DFT (PBEsol) predicts that rhombohedral ordered Hf0.8Zr0.2N (R-3m) (biaxial ε∥ = -1.5%, (0001) plane) has a lattice constant a of 3.136 Å, a lattice constant c of 39.55 Å, a density of 12.94 g/cm³, a mean distance to the nearest neighbour of 2.228 Å, a shortest distance from N to its first shell of neighbours of 2.205 Å and a longest distance from N to its first shell of neighbours of 2.282 Å.

rev-vdW-DF2 predicts that MoVTe4 (P-6m2) has a magnetic moment of 0.14 μB/atom.

DFT (PBE) gives LaMn2Rh (Ama2) a magnetic moment of 0.00 μB/atom.

DFT (PBEsol) gives NaLiTe2 (P63/mmc) a volume of 27.4 Å³/atom.

DFT-LDA gives antifluorite magnesium stannide (Fm-3m) a volume of 25.0 Å³/atom. Experiment gives it a volume of 25.80 Å³/atom (diffraction).

DFT-LDA gives ScInGa2O6 (R3) (remark: doubtful) a hole mass (harmonic mean over directions) of 1.901 m_e.

DFT (PBEsol) predicts that monoclinic ordered Ga0.25Al0.75N (Cm) has a hole mass (harmonic mean over directions) of 0.634 m_e.

r2SCAN meta-GGA predicts that rhombohedral Pb2ZrNbO6 (R3m) has a formation energy of -2.46 eV/atom.

rev-vdW-DF2 gives rhombohedral ordered Si3.5Ge0.5C3 (R3m) (at 1 gigapascals) a volume of 11.9 Å³/atom.

r2SCAN meta-GGA predicts that orthorhombic FeSb2S4 (Pnma) (remark: doubtful) has a volume of 20.4 Å³/atom. Measurements on it find a volume of 21.77 Å³/atom (diffraction).

DFT (PBE) gives tetragonal Y2Co2AlAs (P4mm) a magnetic moment of 0.10 μB/atom.

r2SCAN meta-GGA gives orthorhombic Ir2NiAgAl8 (C222) (remark: doubtful: it includes the strain energy of another functional's geometry) a formation energy of -0.42 eV/atom.